Calculated properties

At the r²SCAN level, silver replacing cadmium (next to 3 S and 3 Se) in Cd4Mg2S3Se3 (#164) (doped with 25% silver) (remark: doubtful) shows an electronic density of states near the Fermi level (within about 0.4 eV) of 0.296 states/eV per atom.
At the GGA-PBE level, TiHf2NbO8 (#47) (remark: doubtful) shows an electronic density of states near the Fermi level (within about 0.4 eV) of 0.302 states/eV per atom.
According to r²SCAN, a neutral vacancy on the selenium sublattice (site 5 of 6) in MgCd4ZnSe6 (#8) (36-atom cell, μ_i = μ_i(pure element)) has a defect formation enthalpy ΔH_f of 2.76 eV.
According to GGA-PBEsol, ordered Cd0.625Hg0.25Zn0.125Se (#8) has a G_VRH of 15.41 GPa, an E_VRH of 42.11 GPa and a Hill-averaged Poisson ratio of 0.367.
At the vdW-DF-C09 level, a NiAu(001) slab (#12) (12.9 Å thick film) shows an electronic density of states near the Fermi level (within about 0.2 eV) of 1.279 states/eV per atom, a spin polarisation in the vicinity of the Fermi level of -63.00 % and a maximum atom-resolved spin moment of 0.518 μB.
According to vdW-DF-C09, a 2D sheet of Hf2ZrS3Se3 (#8) (1L nanosheet) has a cleavage energy E_cl of 0.44 J m-2.
According to HSE06@PBE, the (010) surface of CdZnSe2 (Pmc21) (21.6 Å film) has a calculated energy band gap of 1.94 eV. In experiments on bulk CdZnSe2 (alloy, F-43m), the band gap is 2.1 eV (experimental value quoted from Adachi's 2009 compilation).
According to r²SCAN, a SrCu2Sb2(100) slab (#129) (9.1 Å thick film) has an average nearest-neighbor distance of 2.731 Å, a z_max − z_min of the slab's atomic positions of 7.372 Å and a closest atom–atom distance of 2.548 Å.
According to r²SCAN, a neutral vacancy on the phosphorus sublattice (next to 4 Ga) in InGa2P3 (#156) (24-atom supercell) (remark: doubtful: the moment doesn't fit the electron count, so bands are partly filled on this k-mesh) has a total spin magnetic moment of the cell of 0.776 μB and a maximum atom-resolved spin moment of 0.071 μB.
At the r²SCAN level, gallium replacing silicon (next to 3 Ni and 6 Pd) in PdNiSi (#157) (1/9 substitution) shows a ΔE_sub of 0.32 eV.
At the GGA-PBE level, the (100) surface of Pt2Si (I4/mmm) (5.9 Å film) shows a work function of 5.11 eV. When Pt2Si (I4/mmm) is measured, the work function is 5.6 eV (approximate mid-value of reported values).
According to SCAN, ordered Sc3Mg0.5Cd0.5C (#225) (remark: doubtful: it includes the strain energy of another functional's geometry) has a mixing enthalpy with respect to Pm-3m Sc3CdC and Pm-3m Sc3MgC of 11.46 meV atom⁻¹.
According to RPBE, VPtSi (#216) has a net spin moment of 0.33 μB/atom.
At the BLYP+D3(BJ) level, a Ga3As2Sb(010) slab (#44) (18.5 Å thick film) shows a calculated E_g (direct) of 0.478 eV.
According to PBE+D3(BJ), a 2D sheet of InGa5Se4S2 (#8) (2 monolayers) has an average electron effective mass of 0.16 m_e.
At the GGA-PBEsol level, a TiCoSi(010) slab (#62) (5.5 Å thick film) shows an electronic density of states near the Fermi level (within about 0.2 eV) of 0.758 states/eV per atom.